Q: What does HSE06+D3 give for TeP$_{2}$O$_{6}$F$_{2}$ (No. 147) (ε$_{biax}$ = +1% in the (0001) plane, all other strains zero) (remark: without LO-TO splitting)?
A: The highest-frequency Γ mode without LO–TO splitting is 1089 cm⁻¹.

Q: What does HSE06 give for MgTlO$_{6}$I (No. 149) (under 8 GPa pressure) (remark: without LO-TO splitting)?
A: The highest-frequency Γ mode without LO–TO splitting is 784 cm⁻¹.

Q: What does r²SCAN give for Rb$_{2}$InLaS$_{4}$ (No. 10) (remark: without LO-TO splitting)?
A: The highest-frequency Γ mode without LO–TO splitting is 276 cm⁻¹.

Task: estimate the PBEsol result for BaAu$_{3}$Si (No. 160) (remark: without LO-TO splitting).
Answer: highest-frequency Γ mode without LO–TO splitting 311 cm⁻¹

Q: What does r²SCAN give for Cd4Zn3S6Se (R3m) (remark: without LO-TO splitting)?
A: The highest-frequency Γ mode without LO–TO splitting is 334 cm⁻¹.

Task: estimate the r²SCAN result for InNbO4 (Pnc2) (-1.2% biaxial strain in the (001) plane) (remark: without LO-TO splitting).
Answer: highest-frequency Γ mode without LO–TO splitting 846 cm⁻¹
Experimentally, unstrained InNbO4 (P2/c) has a highest zone-centre phonon of 817 cm⁻¹ (powder, Raman spectroscopy).

Task: estimate the r2SCAN+D3(BJ) result for NbCdI$_{4}$ (No. 12) (at the lattice parameters of VCdI$_{4}$) (remark: doubtful: the cells may be in different spin or electronic states, so their differences needn't come from the stated change; without LO-TO splitting).
Answer: highest-frequency Γ mode without LO–TO splitting 202 cm⁻¹

Task: estimate the PBEsol result for RbNbO$_{3}$ (No. 99) (remark: without LO-TO splitting).
Answer: highest-frequency Γ mode without LO–TO splitting 844 cm⁻¹

Q: What does SOGGA give for Cd$_{2}$Hg$_{4}$STe$_{5}$ (No. 156) (+1.5% [1$\bar{1}$00] uniaxial strain, lateral dimensions fixed) (remark: without LO-TO splitting)?
A: The highest-frequency Γ mode without LO–TO splitting is 260 cm⁻¹.

Q: What does PBEsol give for CaF2 (Pnma) (remark: without LO-TO splitting)?
A: The highest-frequency Γ mode without LO–TO splitting is 418 cm⁻¹.
In experiments on CaF2 (fluorite, Fm-3m), the highest zone-centre phonon is 320 cm⁻¹ (Raman spectroscopy).

Task: estimate the MACE-MPA-0 (machine-learned potential) result for HfTi$_{4}$Mn (No. 12) (under biaxial strain of -3.6% in the (001) plane) (remark: without LO-TO splitting).
Answer: highest-frequency Γ mode without LO–TO splitting 237 cm⁻¹

Task: estimate the PET-OMAD-S (machine-learned potential) result for LaRh$_{2}$SiAs (No. 107) (remark: without LO-TO splitting).
Answer: highest-frequency Γ mode without LO–TO splitting 338 cm⁻¹

Q: What does r²SCAN give for MgScPt (Cmcm) (-4.5% biaxial strain in the (001) plane, other dimensions held) (remark: without LO-TO splitting)?
A: The highest-frequency Γ mode without LO–TO splitting is 409 cm⁻¹.

Q: What does PET-OMat-S (machine-learned potential) give for Mg2PdGa3 (Pmm2) (remark: without LO-TO splitting)?
A: The highest-frequency Γ mode without LO–TO splitting is 235 cm⁻¹.

Task: estimate the PBEsol result for ScAgCuIn (No. 216) (remark: without LO-TO splitting).
Answer: highest-frequency Γ mode without LO–TO splitting 215 cm⁻¹

Task: estimate the rVV10 result for SnSTe (C2/m) (-1.6% biaxial strain in the (100) plane) (remark: without LO-TO splitting).
Answer: highest-frequency Γ mode without LO–TO splitting 265 cm⁻¹

Q: What does PBEsol give for RbScO$_{2}$ (No. 194) (uniaxial strain ∥ [1$\bar{1}$00]: +2%) (remark: without LO-TO splitting)?
A: The highest-frequency Γ mode without LO–TO splitting is 576 cm⁻¹.

Task: estimate the PBEsol result for half-Heusler LuNiBi (F-43m) (remark: without LO-TO splitting).
Answer: highest-frequency Γ mode without LO–TO splitting 181 cm⁻¹

Task: estimate the PBEsol result for Ga$_{2}$MoWO$_{8}$F$_{2}$ (No. 115) (remark: without LO-TO splitting).
Answer: highest-frequency Γ mode without LO–TO splitting 1005 cm⁻¹

Q: What does r²SCAN give for ScCd2BiO6 (R3) (on the lattice of ScZn2BiO6) (remark: without LO-TO splitting)?
A: The highest-frequency Γ mode without LO–TO splitting is 777 cm⁻¹.

Task: estimate the MACE-MPA-0 (machine-learned potential) result for YLuHgO$_{2}$ (No. 107) (remark: doubtful: it relaxed to a cell whose proportions differ from the given one's by over 8%; without LO-TO splitting).
Answer: highest-frequency Γ mode without LO–TO splitting 453 cm⁻¹

Q: What does r²SCAN give for K$_{3}$In$_{2}$Cl$_{5}$ (No. 139) (at the lattice parameters of K$_{3}$In$_{2}$Br$_{5}$) (remark: without LO-TO splitting)?
A: The highest-frequency Γ mode without LO–TO splitting is 155 cm⁻¹.

Task: estimate the r2SCAN+D3(BJ) result for Sr$_{2}$GeSiN$_{4}$ (No. 82) (remark: without LO-TO splitting).
Answer: highest-frequency Γ mode without LO–TO splitting 870 cm⁻¹

Task: estimate the HSE06 result for MoV$_{2}$C$_{2}$ (No. 166) (remark: without LO-TO splitting).
Answer: highest-frequency Γ mode without LO–TO splitting 688 cm⁻¹

Q: What does r²SCAN give for ordered Sr$_{0.5}$Ca$_{0.5}$O (No. 141) (remark: without LO-TO splitting)?
A: The highest-frequency Γ mode without LO–TO splitting is 359 cm⁻¹.

Task: estimate the rVV10 result for ZnCdAl$_{2}$Br$_{8}$ (No. 1) (at the lattice parameters of ZnCdAl$_{2}$Cl$_{8}$) (remark: without LO-TO splitting).
Answer: highest-frequency Γ mode without LO–TO splitting 436 cm⁻¹

Task: estimate the r²SCAN result for YAuF6 (R-3) (remark: doubtful: it relaxed to a cell whose proportions differ from the given one's by over 8%; without LO-TO splitting).
Answer: highest-frequency Γ mode without LO–TO splitting 548 cm⁻¹

Task: estimate the PET-MAD-S 1.6 (machine-learned potential) result for MgRh2ZnGa2 (P-3m1) (remark: without LO-TO splitting).
Answer: highest-frequency Γ mode without LO–TO splitting 319 cm⁻¹

Q: What does r2SCAN+D4 give for LuAu$_{2}$GaS$_{4}$ (No. 82) (remark: without LO-TO splitting)?
A: The highest-frequency Γ mode without LO–TO splitting is 352 cm⁻¹.

Q: What does BEEF-vdW give for BeMgSn2As4 (I-42m) (remark: without LO-TO splitting)?
A: The highest-frequency Γ mode without LO–TO splitting is 469 cm⁻¹.

Task: estimate the PBEsol result for Ti$_{2}$Cd (No. 139) (at the lattice parameters of Ti$_{2}$Ir) (remark: without LO-TO splitting).
Answer: highest-frequency Γ mode without LO–TO splitting 340 cm⁻¹

Q: What does r²SCAN give for NiZnGa (No. 38) (remark: without LO-TO splitting)?
A: The highest-frequency Γ mode without LO–TO splitting is 298 cm⁻¹.